First-principles data

crystal & symmetry & case & functional & remark & result & lab value \\
\hline
NaGe2 & P-3m1 & - & LDA & - & heat of formation -0.03 eV/atom & - \\
cubic LaH2 & - & (001) in-plane biaxial strain of +3% & r2SCAN & - & electronic DOS in a window of about ±0.2 eV centered on the Fermi energy 0.315 states/eV per atom; average band velocity magnitude at E_F 5.198 10⁵ m/s; orientationally averaged unscreened plasma frequency 3.892 eV; ħω_p,ab 3.791 eV; intraband plasma energy for polarisation parallel to the c axis 4.085 eV; directionally averaged resistivity–mean free path product 17.66 10⁻¹⁶ Ω m² & LaH2 (Fm-3m): plasma energy = 3.88 eV (film, ellipsometry) \\
NbFeSb half-Heusler & - & - & PBEsol & - & a-axis lattice constant 5.889 angstrom; calculated density 8.798 g/cm³; mean nearest-neighbour distance 2.550 angstrom; avg. distance from Nb to its 4 NNs 2.550 angstrom & a = 5.953 Å (polycrystal, X-ray diffraction) \\
body-centered cubic Na & - & at p = 4 GPa & EAM (force field) & - & volume 30.1 A^3/atom & Na (Im-3m) at ambient pressure: volume = 39.49 Å³/atom (293 K, diffraction) \\
InBPSb & R3m & (0001) in-plane biaxial strain of -1.5% & PBEsol & - & elastic stiffness constant C33 196.3 GPa; elastic stiffness constant C44 36.81 GPa; elastic strain energy 5.563 meV per atom; mean biaxial stress (tension positive) -2.686 GPa; ν (Hill average) 0.263; aggregate compressional wave velocity V_P 5.196 km/s & - \\
BeZnS2 & P3m1 & (0001) in-plane biaxial strain of +3% & PBEsol & - & elastic stiffness constant C33 171.9 GPa; elastic stiffness constant C44 37.80 GPa; elastic strain energy 14.96 meV per atom; mean biaxial stress (tension positive) 4.754 GPa; ν (Hill average) 0.257; aggregate compressional wave velocity V_P 6.212 km/s & - \\
B11 ZrAg & P4/nmm & +3.6% uniaxial strain along [110], other dimensions held & MEAM (force field) & - & elastic strain energy 13.66 meV per atom; uniaxial tensile stress (negative in compression) 5.801 GPa & - \\
BN & P-6m2 & - & TASK & - & calculated electronic band gap 5.88 eV & optical gap = 6.04 eV (deep-UV cryogenic micro-photoluminescence of the exciton) \\
BaHgO2 & R-3m & - & GW (G0W0@PBE) & - & calculated minimum direct energy gap 4.454 eV & - \\
TiSi2 & I4/mcm & - & LDA & doubtful: it includes the strain energy of another functional's geometry & heat of formation -0.11 eV/atom & TiSi2 (Fddd): formation enthalpy = -42.9 kcal/mol (298 K) \\
B2 ScAg & Pm-3m & uniaxial strain ∥ [001]: +1% & r2SCAN & - & ab-plane electron-phonon resistivity at room temperature 19.23 micro-ohm cm; phonon resistivity ρ_ph parallel to c at room temperature 19.57 micro-ohm cm; electron-phonon coupling parameter 0.380; electron MFP at room temperature 5.345 nm & - \\
antifluorite Li2O & - & (111) in-plane biaxial strain of +2.4% & rigid-ion Morse (force field) & - & elastic strain energy 6.510 meV per atom; mean biaxial stress (tension positive) 5.066 GPa & - \\
In2AlN3 & P-3m1 & uniaxial strain ∥ [0001]: +1.2% & PET-MAD-S 1.6 (machine-learned potential) & - & elastic strain energy 2.061 meV per atom; uniaxial tensile stress (negative in compression) 4.960 GPa & - \\
antifluorite Li2Se & - & uniaxial strain ∥ [111]: -2% & PBEsol & - & elastic strain energy 1.499 meV per atom; uniaxial tensile stress (negative in compression) -1.390 GPa & - \\
alpha-B & R-3m & (0001) in-plane biaxial strain of -2% & r2SCAN+rVV10 & doubtful & m_e* 0.64 m_e & unstrained B (β-rhombohedral, R-3m): electron mass = 4.5 m_e \\
Ti2VCN2 & I4mm & - & PBEsol & - & ρλ figure of merit for basal-plane transport 6.302 10⁻¹⁶ Ω m²; ρ_0 × λ (∥ c) 18.16 10⁻¹⁶ Ω m²; ν (Hill average) 0.222; aggregate compressional wave velocity V_P 10.09 km/s; isotropic aggregate V_S 6.032 km/s; Debye temperature (elastic) 949.0 K & - \\
BaSrCd4As4 & C2/m & - & PBEsol & - & isotropic aggregate V_S 2.143 km/s; Debye temperature (elastic) 239.7 K & - \\
delta′-NbN & P6_3/mmc & at p = 12 GPa & revPBE & - & electronic DOS in a window of about ±0.2 eV centered on the Fermi energy 0.199 states/eV per atom; average band velocity magnitude at E_F 4.626 10⁵ m/s & - \\
RuCu2Al & P-3m1 & fixed AgCu2Al cell & WC & doubtful & average band velocity magnitude at E_F 2.921 10⁵ m/s & - \\
NaCl-type CaS & - & (001) in-plane biaxial strain of +1.5% & LDA & - & orientationally averaged effective hole mass (harmonic average) 0.459 m_e; elastic strain energy 4.934 meV per atom; mean biaxial stress (tension positive) 2.348 GPa & - \\
body-centered cubic Mo & - & (001) in-plane biaxial strain of +0.8% & PET-OMat-S (machine-learned potential) & - & volume 16.0 A^3/atom & unstrained Mo (Im-3m): volume = 15.59 Å³/atom (diffraction) \\
w-AlN & - & at p = 1.5 GPa & PBEsol & - & incompressibility 208 GPa & AlN (P63mc) at ambient pressure: bulk modulus = 205 GPa \\
NbRe2 & P-3m1 & - & PBEsol & - & calculated electronic band gap 0.00 eV & - \\
NaCl-type ScS & - & - & PET-MAD-S 1.6 (machine-learned potential) & - & volume 17.7 A^3/atom & volume = 17.23 Å³/atom (diffraction) \\
rock-salt InN & Fm-3m & - & WC & - & heat of formation 0.18 eV/atom & InN (wurtzite, P63mc): formation enthalpy = -4.6 kcal/mol (298 K) \\
RbSe3Cl & R3m & - & r2SCAN & - & calculated electronic band gap 1.10 eV & - \\
SrPbW2O8 & I-4 & - & LDA & - & heat of formation -2.60 eV/atom & - \\
K2PtC2 & P-3m1 & - & HSE06 & - & calculated electronic band gap 1.54 eV & - \\
GaBNAs & P-6m2 & - & PET-OMAD-S+D3(BJ) (machine-learned potential) & - & incompressibility 81 GPa & - \\
NaCl-type YS & - & at p = 1.5 GPa & LDA & without LO-TO splitting & maximum zone-center phonon frequency (no LO-TO splitting) 316 cm^-1 & - \\
BeTe & F-43m & uniaxial strain ∥ [111]: -0.5% & GFN1-xTB (tight binding) & - & elastic strain energy 0.286 meV per atom; uniaxial tensile stress (negative in compression) -0.875 GPa & - \\
tetragonal LaC2 & I4/mmm & uniaxial strain ∥ [110]: -1% & MACE-MPA-0 (machine-learned potential) & - & volume 17.1 A^3/atom & unstrained LaC2 (I4/mmm): volume = 16.95 Å³/atom (diffraction) \\